[DFT (PBEsol)] Na2CaGe [Fm-3m]: heat of formation = -0.10 eV per atom
[GAM] LiSeAsS [Cm, monoclinic]: frequency of the lowest Γ-point optical mode (negative values denote imaginary frequencies) = -51.42 1/cm, lowest photon energy hν with α ≥ 10 μm⁻¹ = 0.930 eV, R at 589 nm = 26.11 %, refractive index at 589 nm = 2.720, extinction coefficient at 589 nm = 0.942, refractive index at 193 nm = 2.271
[DFT (PBEsol)] Zn3P2O8 [Cmce]: heat of formation = -1.96 eV per atom; vs measured: Zn3P2O8 (phase not stated): formation enthalpy -2892 kJ/mol (298 K)
[DFT (PBEsol)] Cu3NbS4 [I-42m]: average volume per atom = 18.2 A^3/atom; vs measured: Cu3NbS4 (P-43m): volume 20.80 Å³/atom (294 K, diffraction)